Simulation summary

Q: What does HSE06 hybrid DFT give for cubic GaV4S8?
A: The calculated E_g is 0.26 eV.
As measured, GaV4S8 (F-43m) has a band gap of 0.26 eV (cubic lacunar spinel, single crystal, 300 K, infrared reflectivity).